First-principles data

Compound & Symmetry & experiment & Theory & Remark & Result \\
\hline
wurtzite GaAs & - & GaAs (F-43m): Young's modulus 116 GPa, Poisson's ratio 0.24, longitudinal speed of sound 5.24 km/s; GaAs (phase not stated): shear modulus 46.6 GPa (isotropic average), Knoop hardness 750 kgf/mm², or 7.35 GPa (single crystal, 25 g indentation load) & Tersoff (force field) & - & Voigt–Reuss–Hill shear modulus 39.20 GPa; modulus of elasticity (Hill average) 99.86 GPa; energy relative to zinc blende 0.00 meV atom⁻¹; Voigt-Reuss-Hill Poisson ratio ν_VRH 0.274; theoretical Vickers hardness (Hv, empirical model) 5.920 GPa; longitudinal wave speed cL in a polycrystal 4.863 km/s \\
Pr2MnN2Cl2 & I4/mmm & - & MACE-MPA-0 (machine-learned potential) & - & Voigt–Reuss–Hill shear modulus 35.40 GPa; modulus of elasticity (Hill average) 88.56 GPa; stiffness matrix element C11 178.7 GPa; stiffness matrix element C12 68.63 GPa; stiffness matrix element C13 30.51 GPa; stiffness matrix element C33 47.21 GPa \\
spinel ZnIn2O4 & Fd-3m & - & GGA-PBE & - & Voigt–Reuss–Hill shear modulus 57.75 GPa; modulus of elasticity (Hill average) 151.6 GPa; stiffness matrix element C11 194.7 GPa; stiffness matrix element C12 104.9 GPa; stiffness matrix element C44 68.36 GPa \\
ScTaInC & P-6m2 & - & PET-OMat-S (machine-learned potential) & - & Voigt–Reuss–Hill shear modulus 72.86 GPa; modulus of elasticity (Hill average) 180.8 GPa; stiffness matrix element C11 233.2 GPa; stiffness matrix element C12 76.28 GPa; stiffness matrix element C13 54.13 GPa; stiffness matrix element C33 215.5 GPa \\
Hf2NTe & Pmm2 & - & MACE-MPA-0 (machine-learned potential) & doubtful: it relaxed to a cell whose proportions differ from the given one's by over 8% & Voigt–Reuss–Hill shear modulus 42.44 GPa; modulus of elasticity (Hill average) 115.0 GPa; Voigt-Reuss-Hill Poisson ratio ν_VRH 0.354; longitudinal wave speed cL in a polycrystal 4.022 km/s; isotropic aggregate VS 1.909 km/s; Debye temperature (elastic) 245.0 K \\
SnSi3 & P3m1 & - & LDA & - & Voigt–Reuss–Hill shear modulus 48.80 GPa; modulus of elasticity (Hill average) 121.2 GPa; stiffness matrix element C11 147.6 GPa; stiffness matrix element C12 50.40 GPa; stiffness matrix element C13 31.34 GPa; stiffness matrix element C33 182.8 GPa \\
BP & R3m & BP (F-43m): shear modulus 157 GPa (polycrystal, derived from nanoindentation modulus and X-ray bulk modulus), Young's modulus 324 GPa & LDA & - & Voigt–Reuss–Hill shear modulus 50.29 GPa; modulus of elasticity (Hill average) 121.7 GPa; stiffness matrix element C11 425.9 GPa; stiffness matrix element C12 114.4 GPa; stiffness matrix element C13 0.31 GPa \\
Ba2ZrSnO6 & Fm-3m & - & GGA-PBEsol & - & Voigt–Reuss–Hill shear modulus 94.91 GPa; modulus of elasticity (Hill average) 237.5 GPa; stiffness matrix element C11 299.4 GPa; stiffness matrix element C12 88.98 GPa; stiffness matrix element C44 88.61 GPa \\
Ti2GaSeS2 & C2 & - & PET-OMat-S (machine-learned potential) & - & Voigt–Reuss–Hill shear modulus 33.71 GPa; modulus of elasticity (Hill average) 86.96 GPa; frequency of the highest optical mode at Γ in the computed cell 312.9 cm^-1 \\
Hf3VN4 & Imm2 & - & PET-OMat-S (machine-learned potential) & - & Voigt–Reuss–Hill shear modulus 139.4 GPa; modulus of elasticity (Hill average) 355.2 GPa; Voigt-Reuss-Hill Poisson ratio ν_VRH 0.274; longitudinal wave speed cL in a polycrystal 6.071 km/s; isotropic aggregate VS 3.389 km/s; Debye temperature (elastic) 505.3 K \\
PbCdSe2 & Pmn21 & - & PET-MAD-S 1.6 (machine-learned potential) & - & Voigt–Reuss–Hill shear modulus 10.66 GPa; modulus of elasticity (Hill average) 26.88 GPa; Voigt-Reuss-Hill Poisson ratio ν_VRH 0.261; longitudinal wave speed cL in a polycrystal 2.171 km/s; isotropic aggregate VS 1.234 km/s; Debye temperature (elastic) 134.0 K \\
SiGe & P-3m1 & - & GGA-PBEsol & - & Voigt–Reuss–Hill shear modulus 55.71 GPa; modulus of elasticity (Hill average) 136.3 GPa; stiffness matrix element C11 164.2 GPa; stiffness matrix element C12 48.18 GPa; stiffness matrix element C13 33.04 GPa \\